Computed values

According to DFT-PBEsol, LaYO3 in P3m1, No. 156 (-1.5% biaxial strain in the (10-10) plane) has a lowest ω_opt(Γ) (< 0 if imaginary) of 122.3 cm-1. At the DFT (r2SCAN) level, PtPdGeSi in Pmc21, No. 26 (on the lattice of PtNiGeSi) shows a near-Fermi-level density of states (DOS, window half-width ≈ 0.2 eV) of 0.216 states/eV per atom. As measured, AuBr (I41/amd) has a = 6.94, c = 9.252 Å (diffraction). At the PBE+D3(BJ) level, I-AuBr in I41/amd, No. 141 (remark: doubtful) shows a c-axis length of 9.139 Å, an average nearest-neighbor distance of 2.453 Å, a shortest Au nearest-neighbour distance of 2.453 Å and a longest center-to-vertex distance in the Au coordination polyhedron of 2.453 Å. According to DFT-PBE, CaMn2Pb2 in I4/mmm (spins alternating (100) planes) has a net magnetic moment μ of 0.00 μ_B/atom. At the rSCAN level, Al4PAs3 in Cm, No. 8 shows an E_f of -0.67 eV/atom. At the HSE06@PBE level, CdZnF4 in Cmmm, No. 65 shows a calculated E_g of 5.32 eV. When unstrained MoS2 (2H, P63/mmc) is measured, the hole mass is 0.8 m_e (in the basal plane, 20 K, ARPES). At the GLLB-SC level, rhombohedral MoS2 (+1.5% shear strain between [0001] and [11-20]) shows a directionally averaged hole effective mass (harmonic mean) of 0.703 m_0. In experiments on SiO2 (amorphous), the electron mass is 0.5 m_e (film, tunnelling effective mass, thermally grown thin oxide, Fowler-Nordheim tunnelling). At the DFT-PBE level, alpha-quartz SiO2 in P3221 (at 20 GPa) shows an electron band mass of 0.46 m_0. According to DFT-PBEsol, ScInN2 in R-3m, No. 166 has an electron band mass of 0.69 m_0. At the DFT-PBEsol level, Rb2AgInCl6 double perovskite (-0.5% biaxial strain in the (001) plane) shows a strain energy per atom of 0.332 meV atom⁻¹ and a direction-averaged in-plane stress σ_ip (positive for tension) of -0.305 GPa. When Ta2O5 (phase not stated) is measured, the band gap is 4.0 eV (n-type). At the DFT-PBEsol level, Ta2O5 in Cmmm, No. 65 (+2% biaxial strain in the (100) plane) shows a calculated E_g of 2.11 eV. According to r2SCAN+SOC, Sc3B5N8 in P3m1, No. 156 (on the lattice of Al3B5N8) has a near-Fermi-level density of states (DOS, window half-width ≈ 0.4 eV) of 0.261 states/eV per atom. At the SevenNet-0 (machine-learned potential) level, orthorhombic InS in Pnnm, No. 58 (+1.5% shear strain between [100] and [001]) (remark: doubtful: it relaxed to a cell whose proportions differ from the given one's by over 8%) shows a lowest ω_opt(Γ) (< 0 if imaginary) of 27.94 cm-1. When CuTi2S4 (Fd-3m) is measured, a = 10.006 Å (293 K, diffraction). At the DFT-PBE level, thiospinel CuTi2S4 in Fd-3m, No. 227 shows a ρ of 3.786 g/cm3, an average nearest-neighbor distance of 2.316 Å, a lattice constant a of 10.03 Å and a mean bond length between the Ti site and its 6 nearest neighbours of 2.458 Å. At the DFT-PBEsol level, ThNi5 in P6/mmm (+1.5% biaxial strain in the (0001) plane, other dimensions held) shows an average nearest-neighbor distance of 2.501 Å, a shortest Th nearest-neighbour distance of 2.854 Å and a longest center-to-vertex distance in the Th coordination polyhedron of 3.159 Å. According to DFT (r2SCAN), Hg2STe in P-4m2, No. 115 (+1% biaxial strain in the (001) plane, other dimensions held) has an average nearest-neighbor distance of 2.682 Å, a shortest S nearest-neighbour distance of 2.634 Å and a longest center-to-vertex distance in the S coordination polyhedron of 2.634 Å. At the DFT-PBE level, Cs2NiAsI in Ima2, No. 46 shows a near-Fermi-level density of states (DOS, window half-width ≈ 0.2 eV) of 0.602 states/eV per atom. According to GW (G₀W₀@PBE), HfSnO4 in Cmmm, No. 65 (-0.8% biaxial strain in the (010) plane) has a calculated direct gap E_g,dir of 4.213 eV. At the vdW-DF-cx level, ScNbVMo in Pm, No. 6 (+2.25% uniaxial strain along [100]) shows a near-Fermi-level density of states (DOS, window half-width ≈ 0.2 eV) of 1.298 states/eV per atom and a Fermi-surface average of v_F of 2.816 10⁵ m/s. At the DFT-PBEsol level, GaAlP2 in R3m, No. 160 (-3% biaxial strain in the (0001) plane) shows a strain energy per atom of 21.32 meV atom⁻¹ and a direction-averaged in-plane stress σ_ip (positive for tension) of -5.726 GPa. At the PET-MAD-S 1.6 (machine-learned potential) level, AgAlS2 in P3m1 (+2% uniaxial strain along [1-100], other dimensions held) shows a strain energy per atom of 2.776 meV atom⁻¹ and a uniaxial stress (+ tensile, − compressive) of 2.284 GPa. According to MACE-MPA-0 (machine-learned potential), Pd2GeSi in Pmc21, No. 26 has a lowest ω_opt(Γ) (< 0 if imaginary) of 78.53 cm-1. Measurements on unstrained IrO2 (rutile, P42/mnm) find a highest zone-centre phonon of 752 cm⁻¹ (Raman scattering). According to PET-OMat-S (machine-learned potential), IrO2 in P42/mnm, No. 136 (-3% uniaxial strain along [110], other dimensions held) (remark: without LO-TO splitting) has a top zone-centre optical mode of 802 cm-1. At the DFT-PBEsol level, MgZnAsCl in P3m1, No. 156 shows a lattice constant a of 4.367 Å, a c-axis length of 6.181 Å, a ρ of 3.254 g/cm3 and an average nearest-neighbor distance of 2.436 Å. In the lab, Be2C (Fm-3m) shows a Young's modulus of 314.4 GPa (CaF2 type). According to DFT (LDA), antifluorite Be2C has a shear modulus (VRH average) of 246.8 GPa, an isotropic Young's modulus in the Voigt–Reuss–Hill (VRH) scheme of 535.9 GPa, a C11 of 600.7 GPa, a C12 of 23.05 GPa and a C44 of 222.2 GPa. According to MACE-MPA-0 (machine-learned potential), TaNbN2 in Amm2, No. 38 (remark: without LO-TO splitting) has a top zone-centre optical mode of 631 cm-1. According to GW (G₀W₀@PBE), TaRuSb in F-43m has a calculated direct gap E_g,dir of 1.912 eV. At the DFT-PBE level, Sr4PdO6 in R-3c, No. 167 (on the lattice of Ca4PdO6) shows a low-frequency dielectric constant of 11.5. At the DFT-PBE level, CeSb in Fm-3m, No. 225 (+2% biaxial strain in the (001) plane) (remark: doubtful) shows a near-Fermi-level density of states (DOS, window half-width ≈ 0.2 eV) of 3.767 states/eV per atom and a spin polarization P close to the Fermi level of 90.52 %. In experiments on unstrained AgCl (Fm-3m), the static permittivity is 11.15 (295 K). At the DFT (r2SCAN) level, rock-salt AgCl (+1.5% uniaxial strain along [001]) shows a low-frequency dielectric constant of 11.4. At the DFT (r2SCAN) level, SrPbTi2O6 in P4/mmm (at 3 GPa) shows a relative change in volume ΔV/V_0 of -1.508 %. Experimentally, SrRuO3 (Pnma) has an ordered moment of 1.4 μB (for Ru, at a low temperature, by neutron diffraction, on a powder). At the AM05 level, tetragonal perovskite SrRuO3 in I4/mcm, No. 140 (+2.4% uniaxial strain along [100]) shows a near-Fermi-level density of states (DOS, window half-width ≈ 0.2 eV) of 0.619 states/eV per atom, a spin polarization P close to the Fermi level of -16.81 % and a maximum spin magnetic moment on a single atom of 1.024 μB.